{"formula": "orthorhombic YInTe3", "sg": "Ama2, no. 40", "xc": "r2SCAN and r2SCAN+rVV10", "clamped-ion dielectric permittivity ε(∞)": 7.64, "ε_ion": 4.34, "refractive index n": 2.76, "refractive index anisotropy (Δn)": 0.470, "optical reflectivity at photon energies below Eg": 0.220, "electronic polarizability volume [Å³ per formula unit]": 31.0}
{"formula": "monoclinic Bi7Ta3O18", "sg": "C2/m, no. 12", "xc": "DFT-r2SCAN", "remark": "has imaginary modes", "clamped-ion dielectric permittivity ε(∞)": 5.73, "refractive index n": 2.39, "refractive index anisotropy (Δn)": 0.108, "optical reflectivity at photon energies below Eg": 0.169, "electronic polarizability volume [Å³ per formula unit]": 59.7, "frequency of the highest polar LO mode [cm-1]": 877}
{"formula": "gamma-Sr3WO6", "xc": "DFT-r2SCAN", "remark": "has imaginary modes", "clamped-ion dielectric permittivity ε(∞)": 3.95, "refractive index n": 1.99, "refractive index anisotropy (Δn)": 0.015, "optical reflectivity at photon energies below Eg": 0.109, "electronic polarizability volume [Å³ per formula unit]": 17.0, "frequency of the highest polar LO mode [cm-1]": 837}
{"formula": "orthorhombic La4SiO8", "sg": "Pnma, no. 62", "xc": "DFT-HSE06", "clamped-ion dielectric permittivity ε(∞)": 3.69, "refractive index n": 1.92, "refractive index anisotropy (Δn)": 0.047, "optical reflectivity at photon energies below Eg": 0.099, "electronic polarizability volume [Å³ per formula unit]": 22.7}
{"formula": "monoclinic Ba2SrCaSe4", "sg": "P2/m, no. 10", "xc": "DFT-HSE06", "clamped-ion dielectric permittivity ε(∞)": 4.80, "refractive index n": 2.19, "refractive index anisotropy (Δn)": 0.011, "optical reflectivity at photon energies below Eg": 0.139, "electronic polarizability volume [Å³ per formula unit]": 34.1}
{"formula": "tetragonal LiSr4Si4N8F", "sg": "P4nc, no. 104", "xc": "DFT-HSE06", "clamped-ion dielectric permittivity ε(∞)": 4.05, "refractive index n": 2.01, "refractive index anisotropy (Δn)": 0.016, "optical reflectivity at photon energies below Eg": 0.113, "electronic polarizability volume [Å³ per formula unit]": 28.7}
{"formula": "ThTa2O7", "sg": "C2/m", "xc": "DFT-r2SCAN", "clamped-ion dielectric permittivity ε(∞)": 4.97, "ε_ion": 25.1, "refractive index n": 2.23, "refractive index anisotropy (Δn)": 0.164, "optical reflectivity at photon energies below Eg": 0.145, "electronic polarizability volume [Å³ per formula unit]": 17.0}
{"formula": "cubic Cs2SeCl6", "sg": "Fm-3m, no. 225", "xc": "DFT-HSE06", "clamped-ion dielectric permittivity ε(∞)": 3.37, "refractive index n": 1.84, "refractive index anisotropy (Δn)": 0.000, "optical reflectivity at photon energies below Eg": 0.087, "electronic polarizability volume [Å³ per formula unit]": 28.0}
{"formula": "AgZnAsS3", "sg": "Cc", "xc": "DFT-HSE06", "clamped-ion dielectric permittivity ε(∞)": 6.78, "refractive index n": 2.60, "refractive index anisotropy (Δn)": 0.225, "optical reflectivity at photon energies below Eg": 0.198, "electronic polarizability volume [Å³ per formula unit]": 19.8}
{"formula": "trigonal K2SO3", "sg": "P-3m1, no. 164", "xc": "DFT-HSE06", "clamped-ion dielectric permittivity ε(∞)": 2.34, "refractive index n": 1.53, "refractive index anisotropy (Δn)": 0.036, "optical reflectivity at photon energies below Eg": 0.044, "electronic polarizability volume [Å³ per formula unit]": 7.84}
{"formula": "rhombohedral La3YZr4O14", "sg": "R-3m, no. 166", "xc": "DFT-HSE06", "clamped-ion dielectric permittivity ε(∞)": 4.16, "refractive index n": 2.04, "refractive index anisotropy (Δn)": 0.001, "optical reflectivity at photon energies below Eg": 0.117, "electronic polarizability volume [Å³ per formula unit]": 37.9}
{"formula": "ErBO3", "sg": "C2/c", "observed": "ErBO3 (phase not stated): refractive index = 1.825 (at 589 nm, greatest principal value)", "xc": "DFT-r2SCAN", "clamped-ion dielectric permittivity ε(∞)": 3.33, "ε_ion": 8.33, "refractive index n": 1.82, "refractive index anisotropy (Δn)": 0.016, "optical reflectivity at photon energies below Eg": 0.085, "electronic polarizability volume [Å³ per formula unit]": 5.52}
{"formula": "Cu2O", "sg": "Pn-3m", "observed": "electronic permittivity = 6.46, refractive index = 2.8 (cuprite)", "xc": "DFT-r2SCAN", "clamped-ion dielectric permittivity ε(∞)": 8.31, "ε_ion": 0.86, "refractive index n": 2.88, "refractive index anisotropy (Δn)": 0.000, "optical reflectivity at photon energies below Eg": 0.235, "electronic polarizability volume [Å³ per formula unit]": 6.48}
{"formula": "orthorhombic YAgBi2S5", "sg": "Cmc21, no. 36", "xc": "r2SCAN and r2SCAN+rVV10", "clamped-ion dielectric permittivity ε(∞)": 8.65, "ε_ion": 25.6, "refractive index n": 2.94, "refractive index anisotropy (Δn)": 0.277, "optical reflectivity at photon energies below Eg": 0.243, "electronic polarizability volume [Å³ per formula unit]": 37.7}
{"formula": "trigonal Hg3SiS2F6", "sg": "P-3m1, no. 164", "xc": "DFT-HSE06", "clamped-ion dielectric permittivity ε(∞)": 3.59, "refractive index n": 1.90, "refractive index anisotropy (Δn)": 0.294, "optical reflectivity at photon energies below Eg": 0.096, "electronic polarizability volume [Å³ per formula unit]": 22.5}
{"formula": "orthorhombic Ba2MgAs2", "sg": "Cmc21, no. 36", "xc": "DFT-HSE06", "clamped-ion dielectric permittivity ε(∞)": 7.85, "refractive index n": 2.80, "refractive index anisotropy (Δn)": 0.083, "optical reflectivity at photon energies below Eg": 0.225, "electronic polarizability volume [Å³ per formula unit]": 26.8}
{"formula": "tetragonal ZnAlBS4", "sg": "I-4, no. 82", "xc": "DFT-HSE06", "clamped-ion dielectric permittivity ε(∞)": 4.97, "refractive index n": 2.23, "refractive index anisotropy (Δn)": 0.004, "optical reflectivity at photon energies below Eg": 0.145, "electronic polarizability volume [Å³ per formula unit]": 17.8}
{"formula": "trigonal CaZrTeO6", "sg": "P-31c, no. 163", "xc": "DFT-HSE06", "clamped-ion dielectric permittivity ε(∞)": 3.39, "refractive index n": 1.84, "refractive index anisotropy (Δn)": 0.225, "optical reflectivity at photon energies below Eg": 0.088, "electronic polarizability volume [Å³ per formula unit]": 13.0}
{"formula": "monoclinic In(TeO3)Br", "sg": "P21/c, no. 14", "xc": "DFT-HSE06", "clamped-ion dielectric permittivity ε(∞)": 4.19, "refractive index n": 2.05, "refractive index anisotropy (Δn)": 0.215, "optical reflectivity at photon energies below Eg": 0.118, "electronic polarizability volume [Å³ per formula unit]": 12.7}
{"formula": "inverse spinel CuGa2O4", "sg": "Imma, no. 74", "xc": "r2SCAN and HSE06", "clamped-ion dielectric permittivity ε(∞)": 3.98, "ε_ion": 6.38, "refractive index n": 1.99, "refractive index anisotropy (Δn)": 0.077, "optical reflectivity at photon energies below Eg": 0.110, "electronic polarizability volume [Å³ per formula unit]": 8.50}
{"formula": "γ-PdCl2", "observed": "refractive index = 1.75 (monoclinic, at 589 nm, least principal value)", "xc": "DFT-HSE06", "clamped-ion dielectric permittivity ε(∞)": 4.86, "refractive index n": 2.20, "refractive index anisotropy (Δn)": 0.636, "optical reflectivity at photon energies below Eg": 0.141, "electronic polarizability volume [Å³ per formula unit]": 8.73}
{"formula": "orthorhombic CsGdMnSe3", "sg": "Cmcm, no. 63", "xc": "r2SCAN+rVV10 and HSE06", "clamped-ion dielectric permittivity ε(∞)": 4.92, "ε_ion": 4.86, "refractive index n": 2.22, "refractive index anisotropy (Δn)": 0.320, "optical reflectivity at photon energies below Eg": 0.143, "electronic polarizability volume [Å³ per formula unit]": 24.9}
{"formula": "double perovskite Ba2YSbO6", "xc": "DFT-r2SCAN", "clamped-ion dielectric permittivity ε(∞)": 3.95, "ε_ion": 17.8, "refractive index n": 1.99, "refractive index anisotropy (Δn)": 0.000, "optical reflectivity at photon energies below Eg": 0.109, "electronic polarizability volume [Å³ per formula unit]": 17.8}
{"formula": "monoclinic Ba3TiMo2O9", "sg": "C2, no. 5", "xc": "r2SCAN+U and PBEsol+U", "clamped-ion dielectric permittivity ε(∞)": 7.91, "ε_ion": 29.2, "refractive index n": 2.81, "refractive index anisotropy (Δn)": 0.398, "optical reflectivity at photon energies below Eg": 0.226, "electronic polarizability volume [Å³ per formula unit]": 33.3}